monoclinic Cl<sub>7</sub>IS [Cm] / r²SCAN+D4 / formation energy per atom -0.32 eV per atom
monoclinic FO<sub>3</sub>Tl<sub>3</sub> [Pm] / HSE / calculated band gap E<sub>g</sub> 1.05 eV
ferroelectric LiNbO<sub>3</sub> / GGA-PBE / crystallographic density D<sub>x</sub> 4.50 g/cc / decomposition energy (negative if stable) -19 meV/atom / cohesive energy per atom 6.17 eV per atom [measured: density = 4.64 g/cm³ (trigonal 3m, single crystal)]
rhombohedral Li<sub>5</sub>PSe [R3m] / r²SCAN / volume 15.4 A^3/atom
rhombohedral AsBV<sub>2</sub> [R-3m] / GGA-PBE / calculated band gap E<sub>g</sub> 0.00 eV
Sr2CuO2(OH)2 [C2/m] / r²SCAN / crystallographic density D<sub>x</sub> 4.08 g/cc / decomposition energy (negative if stable) 76 meV/atom / cohesive energy per atom 4.50 eV per atom / DOS(E<sub>F</sub>) 0.07 per eV per atom
rhombohedral F<sub>3</sub>NO<sub>3</sub>S [R3] / r²SCAN+D4 / calculated smallest valence-to-conduction band separation at the same k-point 3.73 eV
monoclinic O<sub>17</sub>Si<sub>5</sub>SrYb<sub>4</sub> [P2<sub>1</sub>/m] / r²SCAN (remark: the magnetic order is undecided) / net magnetization 0.00 μB per atom
c-N<sub>4</sub>Zr<sub>3</sub> / GGA-PBE / G 112 GPa / elastic modulus 281 GPa [measured: N4Zr3 (Pnma): Young's modulus = 171.5 GPa (film, mean of five paired hardness and modulus readings)]
MgRhIr2 [Imm2] / r²SCAN / net magnetization 0.00 μB per atom
orthorhombic Co<sub>5</sub>LaSi<sub>3</sub> [Cmcm] / r²SCAN / crystallographic density D<sub>x</sub> 6.86 g/cc
tetragonal CeNSi<sub>2</sub>Ta<sub>2</sub> [P4/mmm] / GGA-PBE / net magnetization 0.00 μB per atom
hexagonal BiKZn [P6<sub>3</sub>/mmc] / r²SCAN+rVV10 / volume 32.6 A^3/atom
ThPtGe [I41md] / r²SCAN / crystallographic density D<sub>x</sub> 12.51 g/cc / cohesive energy per atom 6.34 eV per atom / DOS(E<sub>F</sub>) 0.671 per eV per atom
orthorhombic GeLiN<sub>2</sub> [Pna2<sub>1</sub>] / r²SCAN / net magnetization 0.25 μB per atom
hexagonal MgRbSb [P6<sub>3</sub>/mmc] / HSEsol / volume 36.5 A^3/atom
CaPdF6 [R-3] / r²SCAN / calculated band gap E<sub>g</sub> 2.70 eV
Co2TiGe [Fm-3m], transition: Curie / PBE disordered spins, mean field / T<sub>C</sub>^MFA (disordered spins) 453 K
MnF4 [I41md], element: Li / r²SCAN+U / average Li binding energy at interstitial sites 5.54 eV per atom / V<sub>avg</sub> for Li intercalation 5.54 V / relative volume change on filling with lithium 11.2 % / moles of Li atoms taken up per mole of host formula units 0.5 / energy of the Li-filled structure relative to competing phases 28 meV/atom
rhombohedral Cl<sub>6</sub>CsKSr<sub>2</sub> [R3] / r²SCAN+rVV10 / crystallographic density D<sub>x</sub> 2.75 g/cc / cohesive energy per atom 4.00 eV per atom
orthorhombic LaScSe<sub>3</sub> [Cmcm] / r²SCAN / calculated band gap E<sub>g</sub> 0.52 eV
RuZn3 [Pm-3m] / r²SCAN / incompressibility 160 GPa
α-Be<sub>17</sub>Ti<sub>2</sub> / r²SCAN / volume 8.8 A^3/atom
rhombohedral Bi<sub>2</sub>Mn<sub>2</sub>Ni<sub>3</sub>O<sub>12</sub> [R3] / r²SCAN / maximum local magnetic moment 2.64 Bohr magnetons / saturation magnetisation μ_0M_s 0.46 T / FM stabilisation energy against the most favourable competing order -20.1 meV per magnetic atom
orthorhombic B<sub>4</sub>Ho<sub>2</sub>IrRe [Pmn2<sub>1</sub>] / GGA-PBE / crystallographic density D<sub>x</sub> 12.44 g/cc / decomposition energy (negative if stable) 35 meV/atom / DOS(E<sub>F</sub>) 0.33 per eV per atom
CsVCl3 [P63/mmc] / r²SCAN / crystallographic density D<sub>x</sub> 3.48 g/cc / decomposition energy (negative if stable) -68 meV/atom / cohesive energy per atom 3.88 eV per atom
tetragonal Ag<sub>4</sub>Al<sub>3</sub>Cu<sub>2</sub>Li<sub>3</sub> [I4/mmm] / r²SCAN / net magnetization 0.00 μB per atom
hexagonal Ni<sub>3</sub>V [P6<sub>3</sub>/mmc] / r²SCAN / crystallographic density D<sub>x</sub> 8.61 g/cc / cohesive energy per atom 4.84 eV per atom / DOS(E<sub>F</sub>) 0.762 per eV per atom
CsTaTe3 [Cmc21] / r²SCAN / net magnetization 0.00 μB per atom
tetragonal Co<sub>2</sub>La<sub>9</sub>N<sub>9</sub> [I4/mmm] / r²SCAN / formation energy per atom -1.34 eV per atom
trigonal F<sub>9</sub>K<sub>2</sub>Ni<sub>2</sub> [P-3m1] / r²SCAN+U / net magnetization 0.08 μB per atom
Mo5GeB2H [I4/mcm] / r²SCAN / crystallographic density D<sub>x</sub> 9.11 g/cc / decomposition energy (negative if stable) 27 meV/atom / cohesive energy per atom 5.47 eV per atom / DOS(E<sub>F</sub>) 0.62 per eV per atom